Calculated properties

* CuAu-ordered GaAlN<sub>2</sub> (P-4m2), -1% [001] uniaxial strain: GGA-PBEsol (remark: without LO-TO splitting) highest-frequency Γ mode without LO–TO splitting 688 1/cm
* rutile GeO<sub>2</sub>, ε<sub>biax</sub> = +1% in the (100) plane: GGA-PBE (remark: without LO-TO splitting) highest-frequency Γ mode without LO–TO splitting 776 1/cm; vs experiment: unstrained GeO2 (rutile-type, P42/mnm): highest zone-centre phonon 873 cm⁻¹ (300 K, micro-Raman spectroscopy)
* BaSe (Fm-3m), on the lattice of BaTe: r²SCAN (remark: without LO-TO splitting) highest-frequency Γ mode without LO–TO splitting 61 1/cm
* defect chalcopyrite ZnIn<sub>2</sub>Se<sub>4</sub>, ε<sub>biax</sub> = +1% in the (001) plane: GGA-PBE (remark: without LO-TO splitting) highest-frequency Γ mode without LO–TO splitting 198 1/cm
* AlBiO3 (R-3), +1.2% biaxial strain in the (0001) plane: MACE-MPA-0+D3(BJ) (machine-learned potential) (remark: without LO-TO splitting) highest-frequency Γ mode without LO–TO splitting 658 1/cm
* ReO3-type WO<sub>3</sub>: r²SCAN (remark: without LO-TO splitting) highest-frequency Γ mode without LO–TO splitting 588 1/cm
* Li4Hf2SiGeO10 (P-4m2): MACE-MPA-0 (machine-learned potential) (remark: without LO-TO splitting) highest-frequency Γ mode without LO–TO splitting 899 1/cm
* Cs<sub>3</sub>NbO<sub>8</sub> (I-42m): GGA-PBEsol (remark: without LO-TO splitting) highest-frequency Γ mode without LO–TO splitting 909 1/cm; vs experiment: highest zone-centre phonon 835 cm⁻¹ (powder, room-temperature Raman)
* Ag<sub>5</sub>CuIn<sub>2</sub> (Pmm2): PET-MAD-S 1.6 (machine-learned potential) (remark: without LO-TO splitting) highest-frequency Γ mode without LO–TO splitting 166 1/cm
* alpha-GeTe (R3m), ε<sub>biax</sub> = +0.8% in the (11-20) plane: r²SCAN (remark: without LO-TO splitting) highest-frequency Γ mode without LO–TO splitting 159 1/cm; vs experiment: unstrained GeTe (rhombohedral ferroelectric, R3m): highest zone-centre phonon 127 cm⁻¹ (Raman scattering)
* EuZnSn (Immm): MACE-MPA-0 (machine-learned potential) (remark: without LO-TO splitting) highest-frequency Γ mode without LO–TO splitting 163 1/cm
* Pt2Pd2GeSi3 (Pm): PET-MAD-S 1.6 (machine-learned potential) (remark: without LO-TO splitting) highest-frequency Γ mode without LO–TO splitting 379 1/cm
* HfZrO4 (P-4m2), +4.5% shear strain between [001] and [110]: GGA-PBE (remark: without LO-TO splitting) highest-frequency Γ mode without LO–TO splitting 639 1/cm
* B<sub>4</sub>P<sub>2</sub>AsSb (R3m): GFN1-xTB (tight binding) (remark: without LO-TO splitting) highest-frequency Γ mode without LO–TO splitting 781 1/cm
* HfNb3S4O4 (Cmmm): MACE-MPA-0 (machine-learned potential) (remark: without LO-TO splitting) highest-frequency Γ mode without LO–TO splitting 502 1/cm
* MnSe (P6<sub>3</sub>/mmc): MACE-MPA-0 (machine-learned potential) (remark: without LO-TO splitting) highest-frequency Γ mode without LO–TO splitting 172 1/cm
* GaAlNAs (P3m1): r²SCAN (remark: without LO-TO splitting) highest-frequency Γ mode without LO–TO splitting 676 1/cm
* GeSi<sub>3</sub> (P2/m): r²SCAN (remark: without LO-TO splitting) highest-frequency Γ mode without LO–TO splitting 503 1/cm; vs experiment: Si0.75Ge0.25 (diamond-type random alloy, Fd-3m): highest zone-centre phonon 502 cm⁻¹ (film, 300 K, Raman scattering)
* AlBNP (P3m1), ε<sub>biax</sub> = -3% in the (0001) plane: GGA-PBE (remark: without LO-TO splitting) highest-frequency Γ mode without LO–TO splitting 857 1/cm
* B6N5Sb (R32): rVV10 (remark: without LO-TO splitting) highest-frequency Γ mode without LO–TO splitting 1399 1/cm
* GeSSe (P3m1): PBE+D3(BJ) (remark: without LO-TO splitting) highest-frequency Γ mode without LO–TO splitting 350 1/cm
* PbHgSeTe (R3m): PET-OMat-S (machine-learned potential) (remark: without LO-TO splitting) highest-frequency Γ mode without LO–TO splitting 134 1/cm
* PbGeP<sub>2</sub> (P3m1): PET-OMAD-S+D3(BJ) (machine-learned potential) (remark: without LO-TO splitting) highest-frequency Γ mode without LO–TO splitting 403 1/cm
* Al<sub>2</sub>PSb (R3m), 4 GPa: PET-OMat-S (machine-learned potential) (remark: without LO-TO splitting) highest-frequency Γ mode without LO–TO splitting 432 1/cm
* TaMoW<sub>2</sub> (F-43m), lattice parameters set to TaNbW<sub>2</sub> values: GGA-PBEsol (remark: without LO-TO splitting) highest-frequency Γ mode without LO–TO splitting 220 1/cm
* Ti<sub>5</sub>NbN<sub>6</sub> (P-3m1): SevenNet-0 (machine-learned potential) (remark: without LO-TO splitting) highest-frequency Γ mode without LO–TO splitting 594 1/cm
* LaFe<sub>3</sub>Si<sub>2</sub> (P6/mmm): SevenNet-l3i5 (machine-learned potential) (remark: without LO-TO splitting) highest-frequency Γ mode without LO–TO splitting 378 1/cm
* AgCuSe (Cmcm): r²SCAN (remark: without LO-TO splitting) highest-frequency Γ mode without LO–TO splitting 219 1/cm
* B32 LiZn: GGA-PBEsol (remark: without LO-TO splitting) highest-frequency Γ mode without LO–TO splitting 419 1/cm
* Ag<sub>3</sub>AuCl<sub>4</sub> (I4/mmm): GFN1-xTB (tight binding) (remark: doubtful: it relaxed to a cell whose proportions differ from the given one's by over 8%; without LO-TO splitting) highest-frequency Γ mode without LO–TO splitting 184 1/cm
* SnGeSe2 (R3m): rev-vdW-DF2 (remark: without LO-TO splitting) highest-frequency Γ mode without LO–TO splitting 170 1/cm
* Mg2Sb2O7 (C2/m): SevenNet-0 (machine-learned potential) (remark: without LO-TO splitting) highest-frequency Γ mode without LO–TO splitting 880 1/cm